How well do first-principles methods describe Ca2Pd3Ge (R-3m)?

Lattice constant c
- calculated, PBE: 12.41 Å
- calculated, PBEsol: 12.24 Å
- calculated, r2SCAN: 12.32 Å
- expt.: 12.167 Å (single crystal, single-crystal X-ray diffraction)

Lattice constant a
- calculated, r2SCAN: 5.615 Å
- calculated, PBEsol: 5.567 Å
- calculated, PBE: 5.667 Å
- expt.: 5.619 Å (single crystal, single-crystal X-ray diffraction)